{"compound": "Ti2VCN2", "space_group": "P3m1", "method": "SevenNet-l3i5 (machine-learned potential)", "mean atomic volume [Å3/atom]": 9}
{"compound": "AgSc", "system": "slab cut parallel to the (110) plane, thickness ≈ 10 Å", "method": "r²SCAN+rVV10", "vacuum work function [eV]": 3.8}
{"compound": "Li₃Sb(111) slab", "space_group": "Pm3̄m", "system": "film 7.1 angstroms in thickness", "method": "MACE-MPA-0 (machine-learned potential)", "γ_surf [J/m^2]": 0.4}
{"compound": "A15 GaV₃", "space_group": "Pm3̄n", "method": "PBE", "maximum local spin moment [μ_B]": 0.178}
{"compound": "alpha-NaS", "space_group": "P-62m", "system": "(10-10) surface, 17.5 Å film", "method": "PBE+D3(BJ)", "E_vac − E_VBM [eV]": 3.7}
{"compound": "ThCr2Si2-type Ni₂CeAs₂(100) slab", "system": "film 4.0 angstroms in thickness", "method": "PBEsol", "vacuum work function [eV]": 4.6}
{"compound": "α-quartz SiO₂(0001) slab", "space_group": "P3₁21", "system": "film 11.0 angstroms in thickness", "method": "HSE06@PBE", "calculated min. direct gap [eV]": 5.586, "observed": "bulk SiO2 (P42/mnm): optical gap = 8.75 eV (single crystal, 290 K, optical absorption threshold)"}
{"compound": "GaInSeTe", "space_group": "C2", "method": "MACE-MPA-0 (machine-learned potential)", "E_f [eV atom⁻¹]": -0.4}
{"compound": "Ag(001) slab", "system": "film 10.1 angstroms in thickness", "method": "PBEsol", "electronic density of states near the Fermi level (within about 0.2 eV) [states/eV per atom]": 0.242}
{"compound": "ordered Mg₀.₆Zn₀.₄O(100) slab", "space_group": "C2/m", "system": "film 4.4 angstroms in thickness", "method": "rigid-ion Morse (force field)", "γ_surf [J/m^2]": 2.9}
{"compound": "MoW₃GeSi₇", "space_group": "Pm", "method": "LAK", "electronic density of states near the Fermi level (within about 0.4 eV) [states/eV per atom]": 0.096}
{"compound": "IrCaSi₃", "space_group": "I4mm", "method": "r2SCAN", "electronic density of states near the Fermi level (within about 0.4 eV) [states/eV per atom]": 0.347}
{"compound": "ordered Zn₀.₅Cd₀.₅O", "space_group": "P4̄m2", "method": "vdW-DF", "Voigt–Reuss–Hill shear modulus [GPa]": 31.01, "Hill-averaged Young's modulus [GPa]": 85.16, "VRH Poisson's ratio": 0.373, "polycrystalline longitudinal elastic wave velocity vl [km/s]": 5.162, "transverse sound velocity vt of the polycrystalline aggregate [km/s]": 2.322, "Debye temperature from elastic wave velocities [K]": 315.2}
{"compound": "TaSi₃C₂Ge₂", "space_group": "Cm", "method": "LDA", "electronic density of states near the Fermi level (within about 0.4 eV) [states/eV per atom]": 0.259}
{"compound": "ordered InSe₀.₅S₀.₅(100) slab", "space_group": "Pmn2₁", "system": "film 6.1 angstroms in thickness", "method": "HSE06@PBE", "E_vac − E_VBM [eV]": 5.9}
{"compound": "Ta₂HfC₃", "space_group": "I4/mmm", "method": "PBEsol", "electronic density of states near the Fermi level (within about 0.2 eV) [states/eV per atom]": 0.283}
{"compound": "HfZr3CN3", "space_group": "R3m", "system": "neutral Zr-on-Hf antisite, 32-atom cell", "method": "PBEsol", "average nearest-neighbor outward relaxation at the defect site [Å]": 0.034, "maximum displacement of a host atom from its unrelaxed position [Å]": 0.038}
{"compound": "Hf₃Ge₂", "space_group": "P4/mbm", "method": "PBEsol", "electronic density of states near the Fermi level (within about 0.4 eV) [states/eV per atom]": 0.627}
{"compound": "Ni₂LaGe₂(100) slab", "space_group": "I4/mmm", "system": "film 6.2 angstroms in thickness", "method": "LDA", "remark": "doubtful", "electronic density of states near the Fermi level (within about 0.2 eV) [states/eV per atom]": 0.725}
{"compound": "SnGeSi(001) slab", "space_group": "C2/m", "system": "5.3 Å slab, dangling bonds saturated with H", "method": "PBE+D3(BJ)", "remark": "doubtful: it includes the strain energy of another functional's geometry", "surface energy γ relative to the bulk crystal and gas-phase H₂ [J/m^2]": 0.713}
{"compound": "Ti2MnCo", "space_group": "Fm-3m", "method": "r²SCAN+rVV10", "electronic density of states near the Fermi level (within about 0.4 eV) [states/eV per atom]": 0.398}
{"compound": "ordered Ga₀.₄Al₀.₆(010) slab", "space_group": "C2/m", "system": "film 8.8 angstroms in thickness", "method": "r2SCAN", "vacuum work function [eV]": 4.0}
{"compound": "CuO", "space_group": "P4₂/mmc", "system": "Cl_O, 1 out of 16", "method": "PBEsol", "remark": "doubtful", "substitution energy E_sub [eV]": 1.8}
{"compound": "rocksalt TbN", "method": "PBE", "remark": "doubtful", "electronic density of states near the Fermi level (within about 0.2 eV) [states/eV per atom]": 1.038, "DOS spin polarization near EF [%]": -93.47}